First-principles data

| compound | space group | system | theory | remark | magnetic moment [μB per atom] | measured |
|---|---|---|---|---|---|---|
| AsMnSbV | P3m1, trigonal | - | DFT-PBE | - | 0.9 | - |
| O3-type NaCrS2 | R-3m | -3% biaxial strain in the (0001) plane | DFT-PBEsol | - | 0.8 | - |
| CdNi3O4 | Pm-3m, cubic | -0.5% uniaxial strain along [111] | DFT-PBEsol | doubtful | 0.2 | - |
| CoFeNi | Imm2, orthorhombic | - | r²SCAN+rVV10 | - | 1.8 | Fe0.333Co0.333Ni0.333 (alloy, Fm-3m): saturation moment per atom = 1.702 μB (5 K, SQUID magnetometry) |
| NaGdO2 | I41/amd | +3% biaxial strain in the (001) plane | DFT-r2SCAN | - | 1.8 | - |
| KNiO4Ti | Pnma, orthorhombic | - | PBE+U | - | 0.0 | - |
| CrF7Na3 | Cm, monoclinic | - | DFT-r2SCAN | - | 0.2 | - |
| CsFeTe2 | C2/c | - | DFT-PBE | - | 0.0 | - |
| CrGeLa3Si | Pnma, orthorhombic | - | DFT-PBE | - | 0.5 | - |
| CoGaMn2N | P4/mmm, tetragonal | +4.5% shear strain between [100] and [001] | DFT-PBE | - | 0.6 | - |
| ordered CuGe0.5Si0.5O3 | R3, rhombohedral | - | DFT-PBEsol | - | 0.2 | - |
| GdZn3 | Pmmm, orthorhombic | - | DFT-PBE | not the ground state | 1.9 | - |
| inverse Heusler CoGeMn2 | F-43m, cubic | +0.5% uniaxial strain along [001] | SCAN | doubtful | 0.7 | unstrained CoGeMn2 (F-43m): saturation moment per atom = 0.7475 μB (polycrystal, 5 K, SQUID) |
| CCo4Mn4N | P4/mmm, tetragonal | - | DFT-PBE | - | 1.4 | - |
| Fe3Mo3Sn2 | Amm2, orthorhombic | - | AM05 | - | 0.9 | - |
| Cr3HfN5Zr | Imm2, orthorhombic | - | DFT-PBE | - | 0.8 | - |
| Ni4N (tetranickel nitride) | Pm-3m, cubic | -1% biaxial strain in the (110) plane | DFT (LDA) | - | 0.2 | - |
| Ca2Ti2MnO8 | C2/m | -1% biaxial strain in the (001) plane | DFT-r2SCAN | - | 0.2 | - |
| SrCaNiF6 | Aea2 | - | PBE+U | - | 0.2 | - |
| VBr2 (vanadium(II) bromide) | P-3m1, trigonal | - | r²SCANh | not the ground state | 1.0 | - |
| Co3PtSi4 | Amm2, orthorhombic | - | DFT-PBE | - | 0.2 | - |
| Sr2HfMnO6 | P4/mmm | - | DFT-PBEsol | not the ground state | 0.3 | - |
| TaVO4 | Pmn21 | - | DFT-PBEsol | - | 0.3 | - |
| LiCu2NiF7 | C2/c | - | DFT-r2SCAN | - | 0.0 | - |
| FeIr2Sn | Fm-3m, cubic | - | DFT-PBEsol | - | 0.9 | - |
| PtSiV | F-43m, cubic | - | rSCAN | - | 0.3 | - |
| Fe3Mn | P2/m, monoclinic | +3.38% shear strain between [001] and [010] | LDA (VWN) | - | 1.7 | - |
| NiO (nickel oxide) | - | 2D sheet, on the lattice of SnO | WC | doubtful: the cell isn't fully relaxed | 0.7 | - |
| CuO8Zn7 | Amm2, orthorhombic | - | DFT-PBEsol | - | 0.1 | - |
| Mn2Sb2Te5 | P-3m1, trigonal | +3% shear strain between [1-100] and [0001] | rev-vdW-DF2 | - | 1.1 | - |
| VSn2S6 | P-3m1 | +1.5% uniaxial strain along [0001] | DFT (LDA) | - | 0.1 | - |
| Ba6O12V2Zn | C2/m, monoclinic | - | PBE+U | - | 0.0 | - |